{"compound": "zinc-blende cadmium sulphide(110) slab", "space_group": "#216", "system": "6.3 Å thick film", "measured": "CdS (P63mc): electron affinity 4.5 eV (n-type)", "method": "LDA", "electron affinity [eV]": 4.5}
{"compound": "Cd1 O2 Zn1(100) slab", "space_group": "#31", "system": "6.8 Å thick film", "method": "HSE06@PBE", "electron affinity [eV]": 4.8}
{"compound": "Pb1 Sn1 Te2(112̄0) slab", "space_group": "#166", "system": "8.9 Å thick film", "method": "SCAN", "electron affinity [eV]": 3.9}
{"compound": "β-GaS", "space_group": "P63/mmc", "system": "sheet, 4 layers", "method": "LDA", "electron affinity [eV]": 4.4}
{"compound": "BP", "system": "sheet", "method": "PBE+D4", "electron affinity [eV]": 4.4}
{"compound": "As3 B2 Ga1(100) slab", "space_group": "#44", "system": "7.2 Å thick film", "method": "r²SCAN", "electron affinity [eV]": 4.6}
{"compound": "cubic boron nitride(110) slab", "system": "10.2 Å thick film", "measured": "BN (cubic, F-43m): electron affinity -0.3 eV", "method": "rSCAN", "electron affinity [eV]": 3.9}
{"compound": "Hg3Zn2SeTe4", "space_group": "R3m", "system": "(11-20) surface, 8.8 Å film", "method": "LDA", "electron affinity [eV]": 4.1}
{"compound": "Ga3AlN4", "space_group": "P3m1", "system": "(11-20) surface, 8.0 Å film", "method": "HSE06@PBE", "electron affinity [eV]": 3.6}
{"compound": "Nb₂O₅ (niobium(V) oxide)", "space_group": "#59", "system": "(010) surface, 13.0 Å thick film", "measured": "Nb2O5 (phase not stated): electron affinity 4.25 eV", "method": "GGA-PBE", "electron affinity [eV]": 4.4}
{"compound": "O1-nickel dioxide", "system": "free-standing 2D crystal, N = 4 layers", "method": "LDA+U", "electron affinity [eV]": 7.4}
{"compound": "SnBiSbTe4", "space_group": "R3m", "system": "sheet, 1 layer", "method": "LDA", "electron affinity [eV]": 4.5}
{"compound": "Hf1 Se4 Zr1(100) slab", "space_group": "#119", "system": "7.9 Å thick film", "method": "LAK", "remark": "doubtful: the cell's symmetry or starting geometry may have kept it from a lower structure", "electron affinity [eV]": 4.9}
{"compound": "Al5 As4 P1(112̄0) slab", "space_group": "#160", "system": "8.0 Å thick film", "method": "PBE+D3", "electron affinity [eV]": 4.1}
{"compound": "Hg2 S1 Se1(112̄0) slab", "space_group": "#156", "system": "6.5 Å thick film", "method": "GGA-PBE", "electron affinity [eV]": 4.5}
{"compound": "wurtzite cadmium telluride(112̄0) slab", "space_group": "#186", "system": "9.2 Å thick film", "measured": "CdTe (F-43m): electron affinity 4.28 eV", "method": "GGA-PBEsol", "electron affinity [eV]": 3.8}
{"compound": "wurtzite zinc sulphide(112̄0) slab", "space_group": "#186", "system": "7.6 Å thick film", "measured": "ZnS (phase not stated): electron affinity 3.9 eV (300 K)", "method": "HSE06@PBE", "electron affinity [eV]": 3.1}
{"compound": "Bi2Sb2STe5", "space_group": "Pm", "system": "sheet, 1 layer", "method": "PBE+D3", "remark": "doubtful", "electron affinity [eV]": 4.5}
{"compound": "S1 Se1 Sn2", "space_group": "#11", "system": "free-standing 2D crystal, N = 2 layers", "method": "rev-vdW-DF2", "electron affinity [eV]": 3.8}
{"compound": "chalcopyrite copper indium sulfide(110) slab", "space_group": "#122", "system": "7.9 Å thick film", "measured": "CuInS2 (chalcopyrite, I-42d): electron affinity 4.04 eV", "method": "HSE", "electron affinity [eV]": 4.2}
{"compound": "chalcopyrite CuInSe2", "space_group": "I-42d", "system": "(110) surface, 8.2 Å film", "measured": "CuInSe2 (chalcopyrite, I-42d): electron affinity 4.7 eV", "method": "GGA-PBE", "electron affinity [eV]": 4.1}
{"compound": "Si1 Sn1(110) slab", "space_group": "#216", "system": "film thickness: 10.7 Å, termination: H", "method": "PBE+D2", "electron affinity [eV]": 3.6}
{"compound": "wurtzite CuCl", "space_group": "P63mc", "system": "(11-20) surface, 7.4 Å film", "method": "HSE", "electron affinity [eV]": 3.5}
{"compound": "zinc-blende HfC", "space_group": "F-43m", "system": "(110) surface, 7.1 Å film", "method": "GGA-PBE", "electron affinity [eV]": 3.0}